ScFe2 in Fd-3m; DFT-PBE; unit-cell parameter a 6.972 Å [experimental value: a = 7.039 Å (diffraction)]
ordered Sn0.75Ge0.25O2 in Immm, neutral oxygen vacancy (site 1 of 3), 24-atom supercell, elemental reference states; MACE-MPA-0 (machine-learned potential); ΔEf 4.20 eV
CaTi2S4 in P2/m, Pb substituting for Ti (site 2 of 2), 12.5% Pb; vdW-DF2; density of states N(E) averaged over approximately EF ± 0.4 eV 0.648 states/eV per atom
CrCo2Si in Fm-3m, (110) surface plane, 5.9 Å slab; optB88-vdW; density of states N(E) averaged over approximately EF ± 0.2 eV 1.155 states/eV per atom; spin polarization around the Fermi energy 49.37 %; maximum spin magnetic moment on a single atom 2.555 μB
K2RhF6 in P-3m1, (10-10) surface plane, 4.9 Å slab; DFT-PBEsol; average nearest-neighbor distance 2.090 Å; film thickness measured between the outermost atomic centers 3.099 Å; shortest interatomic distance 1.901 Å
Nb3Ni8 in C2/m; DFT-PBEsol; density of states N(E) averaged over approximately EF ± 0.4 eV 0.603 states/eV per atom
LiNbO3-type ZnGeO3 in R3c, (11-20) surface, 10.2 Å film; HSE06@PBE; computed min. direct gap 2.664 eV
TiCrN2 in P4/mmm, (110) surface plane, 8.3 Å slab; DFT-PBE; density of states N(E) averaged over approximately EF ± 0.2 eV 0.344 states/eV per atom; spin polarization around the Fermi energy 16.71 %; maximum spin magnetic moment on a single atom 2.623 μB
ordered MoS1.5Se0.5 in P2_1/m, two-dimensional (2D) nanosheet, 1-layer; rev-vdW-DF2 (remark: doubtful); electron affinity (EA) 4.50 eV
ordered Sn1.5Ge1.5N4 in R-3m, indium-on-germanium substitution (4-fold site), sublattice concentration 1/6; DFT-PBEsol; unit-cell parameter a 6.184 Å; c 15.14 Å; average distance from the impurity site to the 4 nearest atoms 2.099 Å; relative change in mean atomic volume 3.262 %
ordered Sn0.5Ge0.5Se0.5Te0.5 in R3m, (010) surface plane, 4.2 Å slab; optB88-vdW; electron affinity (EA) 4.09 eV
H12CrN4Cl2I in C2/m, neutral nitrogen-on-chlorine antisite, periodic cell with 40 atoms; DFT-PBEsol; average outward breathing displacement of the defect's nearest neighbours -0.204 Å; maximum change in position of a host atom 0.423 Å
MnP-type PtSi, (001) surface plane, 12.0 Å slab; PW91; vacuum work function 4.64 eV [experimental value: PtSi (Pnma): work function 4.97 eV]
CoNi in R-3m, neutral Co vacancy, 32-atom cell; DFT-PBEsol; density of states N(E) averaged over approximately EF ± 0.4 eV 1.174 states/eV per atom; spin polarization around the Fermi energy -67.63 %; M_tot per cell 35.7 μB; maximum spin magnetic moment on a single atom 1.777 μB
SnGe3 in P63mc, neutral F interstitial, 32-atom cell, Ge-rich; DFT-PBE; ΔEf -2.39 eV
ordered KCl0.6Br0.4 in C2/m, (100) surface plane, 6.6 Å slab; DFT-PBE; surface energy per unit area 0.37 J m⁻²
AgCu4Al5 in Cm, (010) surface, 4.1 Å film; PBEsol+D3(BJ); vacuum work function 4.55 eV
Ga3AlN3P in P3m1, neutral nitrogen vacancy (site 3 of 3), 32-atom supercell, elemental reference states; SevenNet-l3i5 (machine-learned potential); ΔEf 2.85 eV
brookite (TiO2), (010) surface plane, 9.3 Å slab; SevenNet-0 (machine-learned potential); surface energy per unit area 0.75 J m⁻² [experimental value: TiO2 (brookite, Pbca): mean surface energy 1 J/m² (calorimetry)]
GaNO4 in I-4, (100) surface plane, 4.5 Å slab; HSE06@PBE; computed band gap 5.25 eV
AgAl in R-3m; PET-MAD-S 1.6 (machine-learned potential); atomic volume 16.6 A^3/atom [experimental value: volume 17.18 Å³/atom (diffraction)]
ordered Sn0.5Ge0.5AlO3 in R3; DFT-PBEsol; atomic volume 10.2 A^3/atom
ZnSe, (110)-oriented film, thickness ≈ 8 Å; DFT-PBEsol; electron affinity (EA) 3.80 eV
ordered InGaMg0.5Cd0.5O4 in Cm; DFT-PBEsol (remark: doubtful); mh* (harmonic average over directions) 4.445 m0